Simulation summary

rock-salt YSb (Fm-3m); PBEsol; lattice parameter along the a axis 6.114 Å; density 6.122 g/cm^3; mean nearest-neighbour (NN) spacing 3.057 Å; minimum nearest-neighbour distance 3.057 Å [expt.: a = 6.165 Å (diffraction), density 5.97 g/cm³ (298 K)]